Calculated properties

compound & space group & case & experimental value & method & atomic volume [A^3/atom] \\
\hline
cubic lithium sulphide & - & - & volume 15.62 Å³/atom (diffraction) & PET-OMat-S+D3(BJ) (machine-learned potential) & 14.3 \\
Mn2CoPd intermetallic & P4/mmm & -2% [001] uniaxial strain & - & SevenNet-l3i5 (machine-learned potential) & 13.5 \\
TaW2MoSe8 & P-6m2 & - & - & PBE+D3(BJ) & 20.2 \\
cubic perovskite CaMoO3 & - & - & CaMoO3 (Pnma): volume 11.84 Å³/atom (diffraction) & PBEsol+U & 12.1 \\
ordered Sn0.375Si0.125Ge0.5 & Cm & (001) in-plane biaxial strain of -0.5% & - & PBE & 27.7 \\
WCrB8 & C2/m & - & - & PET-OMat-S (machine-learned potential) & 8.1 \\
AuCu2Sn intermetallic & P-6m2 & - & - & PBEsol & 17.3 \\
mercury manganese nitride Hg2Mn2N & Cmmm & - & - & PET-OMat-S (machine-learned potential) & 18.3 \\
Nb3Ta3PtAl & R3 & +0.75% biaxial strain in the (0001) plane & - & r2SCAN & 17.4 \\
tantalum vanadium nitride TaVN2 & P3m1 & - & - & optB88-vdW & 11.5 \\
Sr2NiIn4Ga6 & I4/mmm & - & - & PBE & 22.7 \\
SnSi2O6 & C222 & - & - & MACE-MPA-0+D3(BJ) (machine-learned potential) & 16.2 \\
erbium vanadium selenide Er3V2Se8 & R-3c & - & - & PBE & 24.1 \\
BInNSb & P3m1 & - & - & LDA & 16.1 \\
ordered AlP0.75Sb0.25 & Amm2 & - & - & PBE & 23.0 \\
Zn5S2SeTe2 & I-4m2 & - & - & Stillinger-Weber (force field) & 24.0 \\
strontium titanium niobium oxide Sr2TiNbO6 & P4/mmm & -1.6% [100] uniaxial strain & - & PBE & 12.7 \\
AlAs2B4N3 & Cm & 2 GPa & - & rev-vdW-DF2 & 12.5 \\
Ir2PtRuSi4 & Pm & - & - & PBE & 14.5 \\
F10Ge3Hf & Pmmm & - & - & PBE & 12.5 \\
Al (aluminum) & Fm-3m & - & volume 16.41 Å³/atom (diffraction) & MEAM (force field) & 16.5 \\
TaO2Br & P4/mmm & - & - & PBE & 20.1 \\
gold indium antimonide Au4In7Sb & Amm2 & 4 GPa & - & LAK & 24.3 \\
CuInNF & P3m1 & - & - & MS2 & 15.2 \\
Al2BInP4 & Pm & - & - & PET-OMat-S+D3(BJ) (machine-learned potential) & 18.8 \\
cobalt gold nickel silicide CoAuNi2Si4 & Pm & (001) in-plane biaxial strain of -3% & - & PBEsol & 12.5 \\
CaHgOS & P63mc & (0001) in-plane biaxial strain of -1.6% & - & r2SCAN & 19.5 \\
YTaO4 (yttrium tantalate) & Cmmm & - & YTaO4 (P2/c): volume 12.21 Å³/atom (diffraction) & r2SCAN & 13.2 \\
strontium hafnium niobium oxide Sr2HfNbO6 & P4/mmm & +0.75% [110] uniaxial strain & - & PBE & 13.9 \\
ordered PdGe0.4Si0.6 & C2/m & 2 GPa & - & PBEsol & 15.2 \\
AlBSb2 & P-4m2 & - & - & revTPSS & 23.5 \\
Mo2S3Te & P3m1 & -1.5% uniaxial strain along [0001] & - & PET-OMat-S+D3(BJ) (machine-learned potential) & 18.7 \\